{"compound": "Fe3Sn", "space_group": "Fm-3m", "method": "DFT-r2SCAN", "mean atomic volume [Å^3/atom]": 13.7, "measured": "Fe3Sn (P63/mmc): volume = 13.98 Å³/atom (diffraction)"}